Formula; Space group; Case; expt.; Theory; Result
Pt7Sn; #225; zinc substitutional on tin (ZnSn), 1 in 4; -; r2SCAN meta-GGA; "cell length a 7.934 Å; ⟨d_NN⟩ (dopant site, 12-fold coordination) 2.762 Å; relative change in mean atomic volume -1.230 %"
Fe2P-type Pt2Ge; -; -; a = 6.683, c = 3.527 Å (Fe2P type); DFT (PBEsol); "cell length a 6.783 Å; unit-cell parameter c 3.435 Å"
α-TiPd; -; cobalt substitutional on palladium (CoPd), 6.25% Co; -; r2SCAN meta-GGA; "cell length a 4.538 Å; cell parameter along the b axis 2.778 Å; unit-cell parameter c 4.850 Å; ⟨d_NN⟩ (dopant site, 12-fold coordination) 2.721 Å; relative change in mean atomic volume -0.982 %"
Sr3SSe2; #71; -; -; HSE06 hybrid DFT; "cell length a 4.375 Å; cell parameter along the b axis 6.200 Å; unit-cell parameter c 13.14 Å; calculated density 4.219 g/cm3; average distance from each atom to its closest neighbor 3.072 Å; shortest interatomic distance 3.044 Å"
Sn3O4; #14; silver substitutional on tin (AgSn) (3-fold site), 1 in 12; -; r2SCAN+rVV10; "cell length a 7.656 Å; cell parameter along the b axis 4.763 Å; unit-cell parameter c 5.856 Å; ⟨d_NN⟩ (dopant site, 3-fold coordination) 2.327 Å; relative change in mean atomic volume -5.618 %"
CaMnFeGe2; #119; -; -; DFT (PBEsol); "cell length a 3.871 Å; unit-cell parameter c 10.82 Å; calculated density 6.066 g/cm3; average distance from each atom to its closest neighbor 2.513 Å; shortest interatomic distance 2.382 Å"
Ba2Pt6GaAs; R-3m; -; -; r2SCAN meta-GGA; "cell length a 6.692 Å; unit-cell parameter c 16.93 Å; calculated density 12.07 g/cm3; average distance from each atom to its closest neighbor 2.628 Å; shortest interatomic distance 2.449 Å"
Sr3Cd4La; #123; -; -; r2SCAN meta-GGA; "cell length a 4.006 Å; unit-cell parameter c 16.06 Å; calculated density 5.486 g/cm3; average distance from each atom to its closest neighbor 3.448 Å; Cd–neighbour distance averaged over the 8 closest atoms 3.473 Å"
BaZrF6; #67; -; a = 7.681, b = 11.357, c = 5.511 Å (293 K, X-ray diffraction, on the paper's own axes); HSE06 hybrid DFT; "cell length a 7.670 Å; cell parameter along the b axis 11.38 Å; unit-cell parameter c 5.552 Å; calculated density 4.694 g/cm3; average distance from each atom to its closest neighbor 2.155 Å; shortest interatomic distance 2.029 Å"
TiAlN2; #122; -; -; r2SCAN meta-GGA; "cell length a 4.517 Å; unit-cell parameter c 8.857 Å"
Ti3MoRu2; P4/mmm; -; -; r2SCAN meta-GGA; "cell length a 3.078 Å; unit-cell parameter c 9.396 Å; calculated density 8.238 g/cm3; average distance from each atom to its closest neighbor 2.672 Å; shortest interatomic distance 2.659 Å"
In2Ga2Se3Te; -; sheet; -; r2SCAN meta-GGA; "cell length a 3.986 Å; cell parameter along the b axis 6.882 Å; thickness excluding van der Waals radii 5.227 Å"